First-principles data

With rSCAN, we obtain for monoclinic ordered InTe<sub>0.375</sub>Se<sub>0.375</sub>S<sub>0.25</sub> (Pm, #6) a theoretical band-gap energy of 0.67 eV.

With DFT-r2SCAN, we obtain for orthorhombic SnIn<sub>2</sub>CuAu<sub>4</sub> (Pmm2, #25) (pressure: 12 GPa) a mean atomic volume of 17.9 A^3/atom.

Calculations on monoclinic NbTaAgLiO<sub>6</sub> (C2, #5) with DFT-PBE yield a mean atomic volume of 13.5 A^3/atom.

Calculations on CaLa2TiO6 (P21/c) with MACE-MPA-0 (machine-learned potential) yield a lowest zone-center optical phonon frequency (negative if imaginary) of 73.73 cm⁻¹.

Calculations on D022 Al<sub>3</sub>Ta (ε_[001] = -2%, uniaxial) with DFT-PBE yield a lowest zone-center optical phonon frequency (negative if imaginary) of 163.4 cm⁻¹.

Calculations on monoclinic Sn<sub>6</sub>SSe<sub>5</sub> (P2/m, #10) with DFT-PBEsol (remark: doubtful: it includes the strain energy of another functional's geometry) yield a ΔE<sub>f</sub> of -0.43 eV/atom.

Calculations on rhombohedral B<sub>2</sub>NP (R3m, #160) ((0001)-plane biaxial strain: +1.5%) with RPBE yield a mean atomic volume of 9.2 A^3/atom.

Calculations on a 2D sheet of ordered In<sub>0.5</sub>Ga<sub>0.5</sub>S<sub>0.5</sub>Se<sub>0.5</sub> (biaxial in-plane strain ε = +1%) with MS2 yield a theoretical smallest direct gap of 1.712 eV.

Calculations on trigonal B<sub>5</sub>AlSb<sub>6</sub> (P3m1, #156) with PET-OMAD-S (machine-learned potential) yield a polycrystalline shear modulus in the Voigt-Reuss-Hill approximation of 50.10 GPa, a Young's modulus (Voigt–Reuss–Hill average) of 126.0 GPa, an elastic constant C<sub>11</sub> of 152.4 GPa, an elastic constant C<sub>12</sub> of 49.42 GPa, an elastic constant C<sub>13</sub> of 47.74 GPa and an elastic constant C<sub>33</sub> of 188.5 GPa.

Calculations on hexagonal AlBaBO<sub>3</sub>F<sub>2</sub> (P-62c, #190) (ε_[0001] = +0.75%, uniaxial) with DFT-r2SCAN yield an electron effective mass m* of 0.46 m0.

With DFT-PBE, we obtain for YNiSb (F-43m) a ρ of 6.945 g cm⁻³, an average distance from each atom to its closest neighbor of 2.755 angstrom, a lattice parameter a of 6.363 angstrom and a mean Y-site bond distance (CN = 4) of 2.755 angstrom. In experiments on it, a = 6.312 Å (diffraction).

Calculations on orthorhombic Ti<sub>2</sub>OTeCl<sub>2</sub> (Pmm2, #25) with rev-vdW-DF2 yield a mean atomic volume of 20.5 A^3/atom.

Calculations on K4Zr3V2O12 (P-3m1) with PBE+U yield a maximum spin magnetic moment on a single atom of 1.140 μ_B.

Calculations on cubic CsSe<sub>2</sub>O<sub>6</sub> (Fd-3m, #227) with DFT-PBE yield a Poisson's ratio ν<sub>H</sub> in the Hill approximation of 0.201, an aggregate compressional wave velocity V<sub>P</sub> of 6.461 km s⁻¹, a polycrystalline transverse sound velocity of 3.952 km s⁻¹ and a Debye temperature from elastic constants of 543.1 K.

Calculations on BaPbTi2O6 (P4/mmm) (-1% biaxial strain in the (110) plane) with DFT-PBE yield a theoretical smallest direct gap of 1.954 eV.

Calculations on monoclinic ordered BiSbS<sub>1.5</sub>Te<sub>1.5</sub> (Cm, #8) with DFT (LDA) yield a theoretical band-gap energy of 0.37 eV.